Computed values

r2SCAN+rVV10 run on Pd2Te3 [#63] finished: DOS effective mass m*_DOS (holes) = 1.6 m₀, N_v at 300 K = 5e+19 cm^-3, energy offset between the first and second valence bands = 0.00 eV
HSE06 run on Ce2PaO6 [#71] finished: maximum magnitude of the atomic-sphere moment μ(Ce) = 0.50 μ_B
r2SCAN run on Sr3Ca2Ag4 [#12] finished: daylight transmittance of a 10 nm film = 49 %, hyperbolic spectral bandwidth Δ(ħω) = 0.00 eV, mean ε2 over 800–2500 nm (interband only, no Drude term) = 31
r2SCAN+SOC run on PtTeICl [#11] finished: spin splitting ΔE_VB = 0.00 meV, valence-band spin-splitting strength α_v = 0.00 eV Å, conduction-band spin splitting = 0.00 meV, spin-splitting coefficient α for conduction electrons = 0.00 eV Å
r2SCAN run on RbNa2Si17 [#227] (remark: metallic, and in good metals electrons carry most of the heat) finished: K/G = 1.46, longitudinal speed of sound = 7.88 km/s, shear wave velocity = 4.71 km/s, average sound velocity = 5.22 km/s, Debye temperature θ_D = 572 K, minimum phonon thermal conductivity = 1.3 W/(m K) [measured: Debye temperature = 400 K (type-II clathrate, single crystal, single-crystal X-ray diffraction)]
r2SCAN run on Sr2CuTiS5 [#36] finished: (ρλ)_max (worst transport axis) = 284 ×10⁻¹⁶ Ω m²
r2SCAN run on AgGa2 [P-3m1] finished: Ag 4d electron count per atom (filled states) = 9.7, Ag 4d-band center vs. E_F (occupied states) = -5.41 eV, Ga 4s electron count per atom (filled states) = 1.2, Ga 4s-band center vs. E_F (occupied states) = -5.82 eV, Ga 4p electron count per atom (filled states) = 2.0, Ga 4p-band center vs. E_F (occupied states) = -4.13 eV
r2SCAN+rVV10 shifted to the HSE06 gap run on Ba2OSe [I-42d] finished: direct-transition absorption onset at α = 1 × 10⁴ cm⁻¹ = 3.53 eV, calculated absorption threshold measured from the band-gap energy = 0.14 eV, direct-transition absorption onset at α = 10 × 10⁴ cm⁻¹ = 3.94 eV, α_dir(589 nm) = 0.00 per μm, ideal PCE at 0.5 μm absorber thickness (direct transitions only) = 1.1 %
r2SCAN+rVV10 run on Eu3HgO [Pm-3m] finished: colour parameter L* = 73, color coordinate a* = -7, CIELAB yellow-blue coordinate b* = 6, colour coordinate C* (CIELAB) = 9
r2SCAN run on Sr2RhO4 [#139] (remark: metallic, and in good metals electrons carry most of the heat) finished: K/G = 2.03, longitudinal speed of sound = 6.27 km/s, shear wave velocity = 3.42 km/s, average sound velocity = 3.81 km/s, Debye temperature θ_D = 475 K, minimum phonon thermal conductivity = 1.3 W/(m K) [measured: Sr2RhO4 (I41/acd): Debye temperature = 440 K (roughly, from the low-temperature heat capacity, on a single crystal)]
HSE06 run on C10H22O4 [#14] finished: calculated E_g^dir = 7.57 eV, calculated E_gap with SO coupling = 7.44 eV
r2SCAN+U run on bixbyite-type Cr2O3 finished: V_zz at the O nucleus = -2.74 ×10²¹ V/m², (V_xx − V_yy)/V_zz at the O site = 0.12, O quadrupolar coupling magnitude = 1.70 MHz, max. NQR freq. (O) = 0.508 MHz